{"formula": "ordered ZnSi0.5Ge0.5P2", "sg": "No. 82", "xc": "DFT (r2SCAN)", "hole effective mass mh* harmonically averaged over directions [m_0]": 0.271}
{"formula": "Cd2SiGeAs4", "sg": "I-4", "xc": "DFT (r2SCAN)", "hole effective mass mh* harmonically averaged over directions [m_0]": 0.103, "VRH shear modulus G [GPa]": 32.84, "Young's modulus E in the Hill approximation [GPa]": 84.28, "mixing energy relative to CdSiAs2 and CdGeAs2 in the I-42d structure [meV atom⁻¹]": -0.096, "Poisson's ratio (Voigt–Reuss–Hill average)": 0.283, "longitudinal wave speed cL in a polycrystal [km/s]": 4.542}
{"formula": "CdZnSn2O6", "sg": "R3", "xc": "DFT-PBEsol", "hole effective mass mh* harmonically averaged over directions [m_0]": 2.465}
{"formula": "BaPbS2", "sg": "No. 14", "xc": "DFT (LDA)", "hole effective mass mh* harmonically averaged over directions [m_0]": 0.259}
{"formula": "WSSe", "sg": "No. 160", "case": "two-dimensional (2D) nanosheet, 1 layer", "xc": "optB86b-vdW", "hole effective mass mh* harmonically averaged over directions [m_0]": 0.472}
{"formula": "YInAlGaO6", "sg": "No. 146", "xc": "DFT-PBEsol", "hole effective mass mh* harmonically averaged over directions [m_0]": 2.147, "VRH shear modulus G [GPa]": 82.89, "Young's modulus E in the Hill approximation [GPa]": 212.7, "elastic stiffness constant C11 [GPa]": 338.3, "elastic stiffness constant C12 [GPa]": 160.8, "elastic stiffness constant C13 [GPa]": 88.22}
{"formula": "ordered Zr0.5Ti1.5SO3", "sg": "No. 12", "xc": "DFT-PBE", "remark": "doubtful: the gap is so narrow that the bands may be inverted", "hole effective mass mh* harmonically averaged over directions [m_0]": 0.383}
{"formula": "ordered In0.5Ga0.5As0.375P0.625", "sg": "No. 38", "xc": "DFT (r2SCAN)", "hole effective mass mh* harmonically averaged over directions [m_0]": 0.159, "mixing energy relative to InGaAs2 and InGaP2 in the Amm2 structure [meV atom⁻¹]": 3.736}
{"formula": "ordered GaSe0.5S0.5", "sg": "No. 156", "case": "two-dimensional (2D) nanosheet, 3 layers", "xc": "PBE+D3", "hole effective mass mh* harmonically averaged over directions [m_0]": 5.046}
{"formula": "Cs2Zn2B2As3PO16", "sg": "P1", "xc": "DFT-PBE", "remark": "doubtful", "hole effective mass mh* harmonically averaged over directions [m_0]": 6.305}
{"formula": "As3SbSe3Te3", "case": "sheet", "xc": "DFT-PBEsol", "hole effective mass mh* harmonically averaged over directions [m_0]": 0.294}
{"formula": "Si2SeS3", "sg": "Cm", "xc": "PBE+D3(BJ)", "hole effective mass mh* harmonically averaged over directions [m_0]": 1.531, "mixing energy relative to SiSe2 and SiS2 in the Ibam structure [meV atom⁻¹]": 3.668}
{"formula": "ordered GeTe0.5Se0.5", "case": "two-dimensional (2D) nanosheet", "xc": "DFT-PBE", "hole effective mass mh* harmonically averaged over directions [m_0]": 0.264, "enthalpy of mixing from the two-dimensional end members GeTe and GeSe of the same structure type [meV atom⁻¹]": 7.025}
{"formula": "3R-MoSe2", "sg": "No. 160", "xc": "optB88-vdW", "hole effective mass mh* harmonically averaged over directions [m_0]": 0.935, "measured": "MoSe2 (P63/mmc): hole mass 0.6 m_e (monolayer, 80 K, micro-ARPES)"}
{"formula": "GaS", "sg": "P-6m2", "xc": "revPBE", "hole effective mass mh* harmonically averaged over directions [m_0]": 0.481}
{"formula": "ordered W0.5Mo0.5O3", "sg": "No. 6", "xc": "DFT-PBE", "remark": "doubtful", "hole effective mass mh* harmonically averaged over directions [m_0]": 1.763}
{"formula": "SrPbF4", "sg": "R-3m", "xc": "RPBE+D3", "hole effective mass mh* harmonically averaged over directions [m_0]": 4.703}
{"formula": "Mg4Cd3O7", "sg": "C2/m", "xc": "r²SCAN+rVV10", "hole effective mass mh* harmonically averaged over directions [m_0]": 1.232}
{"formula": "SnO", "sg": "No. 31", "case": "two-dimensional (2D) nanosheet, 2 layers", "xc": "PBE+D3(BJ)", "hole effective mass mh* harmonically averaged over directions [m_0]": 2.994}
{"formula": "Pb6S5Se", "sg": "No. 12", "xc": "DFT-PBE", "remark": "doubtful: the gap is so narrow that the bands may be inverted", "hole effective mass mh* harmonically averaged over directions [m_0]": 0.106}
{"formula": "Ga3Al3Sb2P4", "sg": "No. 8", "xc": "PBE+D3(BJ)", "remark": "doubtful", "hole effective mass mh* harmonically averaged over directions [m_0]": 0.366}
{"formula": "MgPb4SnSe5S", "sg": "No. 6", "xc": "GLLB-SC", "hole effective mass mh* harmonically averaged over directions [m_0]": 0.146}
{"formula": "Al4As3P", "sg": "P-43m", "xc": "PBEsol+D3(BJ)", "hole effective mass mh* harmonically averaged over directions [m_0]": 0.243}
{"formula": "BiSbSeTe2", "sg": "No. 8", "xc": "DFT-PBE", "hole effective mass mh* harmonically averaged over directions [m_0]": 0.304}
{"formula": "ZrSn3S8", "sg": "No. 10", "xc": "DFT (LDA)", "hole effective mass mh* harmonically averaged over directions [m_0]": 0.524}
{"formula": "LiAlS2", "sg": "No. 160", "xc": "DFT-PBE", "remark": "doubtful", "hole effective mass mh* harmonically averaged over directions [m_0]": 0.906}
{"formula": "SnZnS2", "sg": "R3m", "xc": "DFT (LDA)", "hole effective mass mh* harmonically averaged over directions [m_0]": 0.525}
{"formula": "SeS2", "sg": "No. 5", "xc": "DFT (LDA)", "hole effective mass mh* harmonically averaged over directions [m_0]": 0.291, "ΔH_mix from the P3221 end members Se and S [meV atom⁻¹]": 25.34}
{"formula": "HfSn2S6", "sg": "No. 12", "case": "two-dimensional (2D) nanosheet, 1 layer", "xc": "PBE+D3(BJ)", "hole effective mass mh* harmonically averaged over directions [m_0]": 0.378}
{"formula": "GeSb2Se4", "sg": "No. 160", "xc": "DFT (LDA)", "remark": "doubtful: the gap is so narrow that the bands may be inverted", "hole effective mass mh* harmonically averaged over directions [m_0]": 0.167}
{"formula": "rhombohedral Bi2Te3", "sg": "No. 166", "case": "two-dimensional (2D) nanosheet, 2 layers", "xc": "r²SCAN+rVV10", "hole effective mass mh* harmonically averaged over directions [m_0]": 5.634}
{"formula": "SnSSe", "sg": "No. 11", "case": "two-dimensional (2D) nanosheet, 1 layer", "xc": "DFT (LDA)", "hole effective mass mh* harmonically averaged over directions [m_0]": 0.473}